MnFeCo2As2 (space group Pmc21) was studied in r2SCAN, where its V/N equals 12.9 Å³ per atom.
A two-dimensional (2D) nanosheet of VSe5 (space group Cmcm, #63) (2-layer) was studied in LDA, where its magnetization M equals 0.16 μ_B/atom.
a KZrF5(100) slab (space group Immm, #71) (10.4 Å slab) was studied in LDA, where its ionization potential equals 8.15 eV.
Within r2SCAN, the (111) surface of ScRh3 (space group Pm-3m) (4.5 Å film) is found to have a γ_surf of 2.04 J m⁻².
Within optB86b-vdW, Sn incorporated on the As sublattice in Ti4AuAsN2 (space group P-6m2, #187) (sublattice concentration 1/4) is found to have a DOS within ~0.4 eV of EF of 0.607 states/eV per atom.
Within MS-B86bl, a (100) film of Zr4PtCu (about 10 Å thick) is found to have a workfunction of 3.12 eV.
Within PBEsol+U, S incorporated on the O sublattice (2-fold site) in Sc2V2O7 (space group C2/m, #12) (doped with 7.14% sulfur) is found to have a total magnetization of the cell of 4 μB and a largest atomic spin magnetic moment of 1.073 μB.
Cd incorporated on the Zn sublattice in pyrite-type zinc peroxide (sublattice concentration 1/16) was studied in PBEsol, where its calculated largest energy gap near the Fermi level equals 2.152 eV and its calculated E_gap (HOMO-LUMO) equals 2.152 eV. Measurements on ZnO2 (Pa-3) find a band gap of 4.6 eV (nanostructure, optical absorption).
Within LDA, As incorporated on the S sublattice in Y2S2Se (space group Immm, #71) (sublattice concentration 1/14) is found to have a total magnetization of the cell of 1 μB and a largest atomic spin magnetic moment of 0.614 μB.
A neutral Pd-on-Pt antisite (site 4 of 5) in Pt12Pd3Ga (space group P4/mmm, #123) (32-atom cell, chemical potentials of the pure elements) was studied in PET-MAD-S 1.6 (machine-learned potential), where its E_form equals -0.12 eV.
Within r2SCAN, a neutral Pd vacancy in Cs2PdTe2 (space group Pbam) (30-atom cell) is found to have a calculated largest energy gap near the Fermi level of 0.628 eV and a calculated E_gap (HOMO-LUMO) of 0.000 eV.
Within HSE06, a SrCa5Zn6(100) slab (space group Cmmm, #65) (7.8 Å slab) is found to have a workfunction of 3.10 eV.
Within vdW-DF, a neutral Au-on-Se antisite (next to 3 Au, 2 Ba and 1 Sc) in BaScAuSe3 (space group P2_1/m, #11) (simulation box of 24 atoms) is found to have a calculated E_gap (HOMO-LUMO) of 0.000 eV.
Nb3ReSe8 (space group Cm) was studied in LDA, where its DOS within ~0.4 eV of EF equals 0.447 states/eV per atom.
Within PBEsol, a (110)-cut slab of Ti2MoMn3 (approximately 8 Å thick, with Fe on the outermost Mn sites) is found to have a magnetization M of 0.17 μ_B/atom.
a MgNi4As2(001) slab (space group P4_2/mnm, #136) (3.7 Å slab) was studied in r2SCAN+rVV10, where its calculated Eg equals 0.00 eV.
Within BEEF-vdW, Mg substituting for Si in Ti3C2Si (space group P63/mmc) (1 in 8) is found to have a substitution energy of 1.43 eV.
NiSiP2 (space group P3m1, #156) was studied in LDA, where its DOS within ~0.2 eV of EF equals 0.366 states/eV per atom and its mean magnitude of the group velocity on the Fermi surface equals 5.703 10⁵ m/s.
ThTlAuSeS2 (space group Cmcm, #63) was studied in PBE0 (remark: doubtful: it includes the strain energy of another functional's geometry), where its ΔH_mix relative to ThTlAuSe3 (Cmcm) and ThTlAuS3 (Cmcm) equals 4.294 meV per atom.
Po substituting for Te in AuCuTeSe3 (space group P21/m) (1 in 8) was studied in HISS (remark: doubtful), where its calculated largest energy gap near the Fermi level equals 0.533 eV and its calculated E_gap (HOMO-LUMO) equals 0.533 eV.
a BaZnSn(11-20) slab (space group P6_3/mmc, #194) (4.6 Å slab) was studied in HSE06, where its calculated Eg equals 0.77 eV.
Within HSE06, Mg2Cd3S4Se (space group Imm2) is found to have a cell length a of 4.142 Å, a b-axis lattice constant of 4.148 Å and a lattice parameter c of 29.12 Å.
NbRhNi4 (space group F-43m, #216) was studied in MS2, where its DOS within ~0.4 eV of EF equals 0.979 states/eV per atom.
V10Mn (space group C2/m, #12) was studied in SevenNet-l3i5 (machine-learned potential), where its V/N equals 13.2 Å³ per atom.